* CsLuS2 in R-3m: HSE06@PBE theoretical band gap 3.14 eV
* monoclinic MoNbMn2O8 in Pm, #6: DFT-PBEsol theoretical band gap 0.00 eV
* theta-Al2O3, biaxial ε_∥ = -1.6%, (001) plane: SCAN theoretical band gap 5.55 eV [experiment: unstrained Al2O3 (θ, C2/m): band gap = 7.4 eV]
* BiSbSTe2, atomically thin sheet: GLLB-SC theoretical band gap 1.54 eV
* rhombohedral ordered Mg0.5Zn0.5O in R3m, #160: HSE06@PBE theoretical band gap 3.45 eV [experiment: Mg0.5Zn0.5O (alloy, P63mc): band gap = 4.5 eV (film)]
* cubic ordered CdSe0.25S0.75 in P-43m, #215: HSE06@PBE theoretical band gap 1.76 eV
* BiSbSe2Te, atomically thin sheet, under an in-plane biaxial strain of +3%: HSE06@PBE theoretical band gap 1.15 eV
* W2SSe3 in P3m1: DFT-PBEsol theoretical band gap 0.76 eV
* orthorhombic ordered In0.875Ga0.125 in Cmmm, #65, [100] axis strained uniaxially by +0.75%: DFT-PBE theoretical band gap 0.00 eV
* hexagonal Ca4Cd4As3PCl4 in P-6m2, #187, biaxial ε_∥ = +1%, (0001) plane: PBE+D3(BJ) theoretical band gap 0.00 eV
* PbGe11 in P3m1: AM05 theoretical band gap 0.00 eV
* beta-NaS, biaxial ε_∥ = +1.5%, (11-20) plane: HSE06@PBE theoretical band gap 2.26 eV
* orthorhombic MgSiAs2 in Pna21, #33: PBE+D3(BJ) theoretical band gap 1.56 eV [experiment: MgSiAs2 (I-42d): optical gap = 1.83 eV (at an unstated temperature)]
* trigonal AlGaIn2Sb4 in P3m1, #156, biaxial ε_∥ = -2.4%, (0001) plane: DFT-PBEsol theoretical band gap 0.00 eV
* orthorhombic TiGeO4 in Pnc2, #30, lattice parameters set to SnGeO4 values: LAK theoretical band gap 2.61 eV
* marcasite FeS2 in Pnnm: GW (G0W0 from PBEsol) (remark: doubtful: the step to a band edge, which was taken from another method's bands, may not hold here) theoretical band gap 0.69 eV
* cubic LaAlO3 in Pm-3m, +4.5% biaxial strain in the (111) plane, other dimensions held: DFT-HSE06 theoretical band gap 4.52 eV [experiment: unstrained LaAlO3 (amorphous): band gap = 5.6 eV]
* fluorite CdF2 in Fm-3m, #225: HSE06@PBE theoretical band gap 5.09 eV [experiment: band gap = 8.0 eV (approximate value)]
* tetragonal NiFe in P4/mmm, #123, lattice parameters set to FePd values: SCAN theoretical band gap 0.00 eV
* WC-type NbN, ε_biax = -2.4% in the (0001) plane, all other strains zero: PW91 theoretical band gap 0.00 eV [experiment: unstrained NbN (Fm-3m): band gap = 0 eV (a metal, no gap)]
* tetragonal AsGa2Al5N8 in P-42m, #111: SCAN theoretical band gap 0.33 eV
* monoclinic SnSi2O6 in C2, #5, +1% strain along the [100] axis, no transverse cell relaxation: DFT (LDA) theoretical band gap 3.03 eV
* rhombohedral ZrZnH6 in R-3m, #166, pressurized to 20 GPa: rSCAN theoretical band gap 0.00 eV
* trigonal AlGaBN3 in P-3m1, #164: rVV10 theoretical band gap 1.42 eV
* hexagonal CrRuCN in P63mc, #186: DFT-PBEsol theoretical band gap 0.00 eV
* cubic SiS2 in Pa-3, #205: DFT-HSE06 theoretical band gap 0.00 eV
* trigonal NiCoFe in P3m1, #156, sheared by +1.2% between the [0001] and [1-100] axes: DFT-r2SCAN theoretical band gap 0.00 eV
* orthorhombic MnZnTe2 in Pmmm, #47, ε_biax = +2.25% in the (010) plane, all other strains zero: DFT-PBEsol theoretical band gap 0.00 eV [experiment: unstrained MnZnTe2 (alloy, F-43m): optical gap = 2.0 eV (UV-vis-NIR absorption edge)]
* Sc2In in P63/mmc, -0.5% biaxial strain in the (11-20) plane: DFT-PBE theoretical band gap 0.00 eV
* tetragonal TiZrSr2O6 in P4/mcc, #124: PBE+D2 theoretical band gap 2.67 eV
* Ga3AlAs4 in Pmm2, +3% uniaxial strain along [100]: GLLB-SC theoretical band gap 1.19 eV [experiment: Ga0.75Al0.25As (alloy, F-43m): band gap = 1.81 eV (film, 300 K, direct, reflectivity)]
* BaHfS3 in P4mm: HSE06@PBE theoretical band gap 1.53 eV